First-principles data

Task: estimate the DFT (PBE) result for delafossite CuRhO2.
Answer: volume 12 Å³/atom
When it is measured, the volume is 11.71 Å³/atom (diffraction).

Task: estimate the DFT (PBE) result for ilmenite-type MgGeO3.
Answer: density 4.769 g/cm³, mean distance to the nearest neighbour 1.921 Å, lattice constant a 5.011 Å, lattice constant c 13.93 Å and mean distance from the Ge site to its 3 nearest neighbours 1.891 Å
Experimentally, it has a density of 4.97 g/cm³ (ilmenite) and a = 4.933, c = 13.734 Å (ilmenite type, high-pressure phase).

Q: What does PET-OMat-S (machine-learned potential) give for Sb8Se3Te in No. 156 (under biaxial strain of -2.4% in the (0001) plane) (remark: doubtful: it relaxed to a cell whose proportions differ from the given one's by over 8%)?
A: The energy relative to the unstrained cell is 7.706 meV/atom and the mean in-plane stress, positive in tension is -1.713 GPa.

Task: estimate the DFT (PBE) result for InAlAsBi in No. 25 (remark: without LO-TO splitting).
Answer: top optical phonon 302 cm-1

Q: What does DFT (PBEsol) give for cubic SrTiO3?
A: The volume is 12 Å³/atom.
As measured, it has a volume of 11.91 Å³/atom (diffraction).

Q: What does MACE-MPA-0 (machine-learned potential) give for hexagonal HfB2?
A: The elastic constant C44 is 267.8 GPa, the Poisson's ratio (Hill average) is 0.141, the longitudinal speed of sound in a polycrystal is 7.019 km/s, the transverse speed of sound in a polycrystal is 4.537 km/s and the elastic Debye temperature is 688.4 K.
Experimentally, HfB2 (P6/mmm) has a Poisson's ratio of 0.12 (AlB2 type) and a Debye temperature of 550 K.

Task: estimate the DFT (PBE) result for hcp Gd in P63/mmc.
Answer: density 7.793 g/cm³, mean distance to the nearest neighbour 3.594 Å, lattice constant a 3.644 Å, lattice constant c 5.828 Å and mean distance from the Gd site to its 12 nearest neighbours 3.619 Å
Measurements on it find a density of 7.9 g/cm³ (hexagonal, single crystal, 298 K) and a = 3.63, c = 5.78 Å (cph).

Task: estimate the r²SCAN+rVV10 result for Hf2ZrSe6 in No. 162 (external pressure of 6 GPa) (remark: without LO-TO splitting).
Answer: top optical phonon 251 cm-1